{"compound": "wurtzite InSb", "space_group": "P63mc", "system": "+1% biaxial strain in the (11-20) plane", "method": "MACE-MPA-0 (machine-learned potential)", "frequency of the lowest Γ-point optical mode (negative values denote imaginary frequencies) [cm^-1]": 35.76}
{"compound": "hcp ruthenium metal", "space_group": "P6_3/mmc, no. 194", "observed": "volume = 13.57 Å³/atom (diffraction)", "method": "GGA-PBE", "cell volume per atom [Å3/atom]": 14}
{"compound": "WP", "space_group": "P-6m2", "system": "-1.5% biaxial strain in the (0001) plane", "observed": "unstrained WP (Pnma): volume = 14.39 Å³/atom (diffraction)", "method": "WC", "cell volume per atom [Å3/atom]": 14}
{"compound": "InAlGa2O6", "space_group": "R3, no. 146", "system": "uniaxially strained by +2% along [1-100]", "method": "GGA-PBE", "lattice parameter c [angstrom]": 13.77, "mass per unit volume [g/cm^3]": 5.918, "average nearest-neighbor distance ⟨d_NN⟩ [angstrom]": 1.956, "minimum first-shell distance around In [angstrom]": 2.104, "longest In bond length in the first coordination shell [angstrom]": 2.321}
{"compound": "AuCu2AsS4", "space_group": "P-42m", "method": "PET-OMat-S (machine-learned potential)", "stiffness matrix element C44 [GPa]": 25.50, "Poisson's ratio (Hill)": 0.373, "longitudinal wave velocity of the polycrystalline aggregate [km s⁻¹]": 4.194, "speed of sound (shear waves, polycrystal) [km s⁻¹]": 1.885, "elastic Debye temperature θ_D [K]": 233.0}
{"compound": "CeRhCd2In3", "space_group": "P-4m2, no. 115", "method": "PET-OMat-S (machine-learned potential)", "frequency of the lowest Γ-point optical mode (negative values denote imaginary frequencies) [cm^-1]": 58.80}
{"compound": "ZrTi6N7", "space_group": "R-3m, no. 166", "system": "+1.5% axial strain along [1-100] at fixed cross-section", "method": "GGA-PBE", "calculated band gap [eV]": 0.0}
{"compound": "hafnium zirconate", "space_group": "P-4m2, no. 115", "system": "under an applied pressure of 4 GPa", "method": "GGA-PBE", "frequency of the lowest Γ-point optical mode (negative values denote imaginary frequencies) [cm^-1]": 85.46}
{"compound": "indium(II) telluride", "system": "2D sheet", "method": "GGA-PBE", "average in-plane Young's modulus Y_2D [N/m]": 41.04}
{"compound": "In2GaAlO6", "space_group": "Cm, no. 8", "system": "biaxial ε_∥ = -3.6%, (100) plane", "method": "mBJ", "hole effective mass (harmonic mean over directions) [m_e]": 1.778}
{"compound": "InGaPSb", "space_group": "Pmm2, no. 25", "system": "(001) in-plane biaxial strain of +2%, no out-of-plane cell relaxation", "method": "r2SCAN meta-GGA", "E_strained − E_unstrained [meV/atom]": 8.454, "mean in-plane stress σ_∥ (positive = tensile) [GPa]": 2.421}
{"compound": "Na2Cu2TeO6", "space_group": "C2/m, no. 12", "system": "uniaxially strained by +0.5% along [001]", "observed": "unstrained Na2Cu2TeO6 (C2/m): volume = 12.23 Å³/atom (200 K, diffraction)", "method": "GGA-PBEsol", "cell volume per atom [Å3/atom]": 12}